DFT results

According to DFT-PBEsol, magnesite (MgCO3) (space group R-3c) (at 9 GPa) has a lattice parameter along the a axis of 4.576 Å, a c-axis length of 14.32 Å, a crystal density of 3.234 g/cc, a mean nearest-neighbour distance of 1.438 Å, a minimum first-shell distance around C of 1.286 Å and a distance from C to its farthest first-shell neighbor of 1.286 Å. Measurements on MgCO3 (magnesite, R-3c) at ambient pressure find a = 4.633, c = 15.013 Å (single crystal, X-ray diffraction) and a density of 3 g/cm³. According to DFT-PBEsol, hexagonal diamond Si has a lattice parameter along the a axis of 3.827 Å, a c-axis length of 6.324 Å, a crystal density of 2.326 g/cc, a mean nearest-neighbour distance of 2.348 Å, a minimum first-shell distance around Si of 2.348 Å and a distance from Si to its farthest first-shell neighbor of 2.366 Å. Experiment gives Si (P63/mmc) a = 3.8, c = 6.28 Å (δ, hP4, metastable, decompressed from β-Si). Experiment gives Si (phase not stated) a density of 2.33 g/cm³ (p+ diffused layer). According to DFT-r2SCAN, rock-salt CsF (at 4 GPa) has a lattice parameter along the a axis of 5.791 Å, a crystal density of 5.196 g/cc, a mean nearest-neighbour distance of 2.895 Å, a minimum first-shell distance around F of 2.895 Å, a distance from F to its farthest first-shell neighbor of 2.895 Å and a volumetric strain of -10.74 %. In the lab, CsF (NaCl structure, Fm-3m) at ambient pressure shows a density of 4.638 g/cm³ (298 K, X-ray density, X-ray diffraction). In the lab, CsF (cF8, Fm-3m) at ambient pressure shows a = 6.01 Å. At the DFT-PBEsol level, rock-salt LaTe (space group Fm-3m) shows a lattice parameter along the a axis of 6.391 Å, a crystal density of 6.782 g/cc and a mean nearest-neighbour distance of 3.195 Å. When it is measured, a = 6.41 Å (rock-salt) and the density is 6.68 g/cm³ (cubic, theoretical density). According to DFT-PBEsol, NiCu2Zn (space group P4/mmm) has a lattice parameter along the a axis of 3.541 Å, a c-axis length of 3.647 Å, a crystal density of 9.119 g/cc and a mean nearest-neighbour distance of 2.504 Å. Experimentally, NiCu2Zn (P4/mmm) has a = 3.635, c = 3.635 Å. According to DFT-PBEsol, B1 RbI (at 1 GPa) has a lattice parameter along the a axis of 7.120 Å, a crystal density of 3.908 g/cc, a mean nearest-neighbour distance of 3.560 Å, a minimum first-shell distance around I of 3.560 Å, a distance from I to its farthest first-shell neighbor of 3.560 Å and a volumetric strain of -7.187 %. When RbI (Fm-3m) at ambient pressure is measured, the density is 3.6 g/cm³. When RbI (fcc, Fm-3m) at ambient pressure is measured, a = 7.342 Å (298 K). According to DFT-r2SCAN, epsilon-HfH2 (space group I4/mmm) has a lattice parameter along the a axis of 3.457 Å, a c-axis length of 4.298 Å, a crystal density of 11.67 g/cc and a mean nearest-neighbour distance of 2.035 Å. When it is measured, a = 3.478, c = 4.361 Å (diffraction) and the density is 11.36 g/cm³ (fct). According to DFT-PBEsol, ordered Mg0.5Zn0.5O (space group P3m1, trigonal) (-1.5% biaxial strain in the (0001) plane) has a lattice parameter along the a axis of 3.216 Å, a c-axis length of 5.210 Å, a crystal density of 4.329 g/cc, a mean nearest-neighbour distance of 1.961 Å, a minimum first-shell distance around Mg of 1.951 Å and a distance from Mg to its farthest first-shell neighbor of 1.980 Å. At the DFT-PBEsol level, Cu3Ni (space group P-6m2, hexagonal) shows a lattice parameter along the a axis of 2.490 Å, a c-axis length of 8.222 Å, a crystal density of 9.379 g/cc and a mean nearest-neighbour distance of 2.489 Å. At the DFT-PBEsol level, TiSiC2 (space group P3m1, trigonal) (-1% uniaxial strain along [0001]) shows a lattice parameter along the a axis of 3.250 Å, a c-axis length of 5.006 Å, a crystal density of 3.625 g/cc, a mean nearest-neighbour distance of 1.911 Å, a minimum first-shell distance around Ti of 1.957 Å and a distance from Ti to its farthest first-shell neighbor of 2.107 Å. According to DFT-r2SCAN, trigonal YOF has a lattice parameter along the a axis of 3.797 Å, a c-axis length of 18.90 Å, a crystal density of 5.230 g/cc and a mean nearest-neighbour distance of 2.314 Å. Measurements on YOF (R-3m) find a = 3.826, c = 18.966 Å (β, rhombohedral) and a density of 5.23 g/cm³ (rhombohedral, powder, X-ray density, X-ray diffraction). At the DFT-PBEsol level, ZrSiC2 (space group R3m, rhombohedral) (+2.25% uniaxial strain along [0001]) shows a lattice parameter along the a axis of 3.268 Å, a c-axis length of 17.26 Å, a crystal density of 4.472 g/cc, a mean nearest-neighbour distance of 1.985 Å, a minimum first-shell distance around C of 1.924 Å and a distance from C to its farthest first-shell neighbor of 2.118 Å. At the DFT-PBEsol level, AuScGe (space group P63mc, hexagonal) (+1% biaxial strain in the (0001) plane) shows a lattice parameter along the a axis of 4.353 Å, a c-axis length of 6.736 Å, a crystal density of 9.449 g/cc, a mean nearest-neighbour distance of 2.678 Å, a minimum first-shell distance around Sc of 2.840 Å and a distance from Sc to its farthest first-shell neighbor of 3.368 Å. Experimentally, unstrained AuScGe (P63mc) has a = 4.308 Å (Guinier powder X-ray diffraction). According to DFT-PBEsol, ordered Sc0.5In0.5N (space group R3m, rhombohedral) has a lattice parameter along the a axis of 3.483 Å, a c-axis length of 16.85 Å, a crystal density of 5.286 g/cc, a mean nearest-neighbour distance of 2.101 Å, a minimum first-shell distance around Sc of 2.075 Å and a distance from Sc to its farthest first-shell neighbor of 2.102 Å. According to DFT-PBEsol, antifluorite Na2Te has a lattice parameter along the a axis of 7.237 Å, a crystal density of 3.042 g/cc, a mean nearest-neighbour distance of 3.134 Å, a minimum first-shell distance around Te of 3.134 Å and a distance from Te to its farthest first-shell neighbor of 3.134 Å. Experimentally, Na2Te (Fm-3m) has a = 7.329 Å (antifluorite) and a density of 2.9 g/cm³. At the DFT-PBEsol level, cubic ReO3 (at 5 GPa) shows a lattice parameter along the a axis of 3.724 Å, a crystal density of 7.530 g/cc, a mean nearest-neighbour distance of 1.862 Å, a minimum first-shell distance around Re of 1.862 Å, a distance from Re to its farthest first-shell neighbor of 1.862 Å and a volumetric strain of -1.829 %. As measured, ReO3 (D0_9, Pm-3m) at ambient pressure has a density of 7.38 g/cm³. As measured, ReO3 (simple cubic, Pm-3m) at ambient pressure has a = 3.734 Å.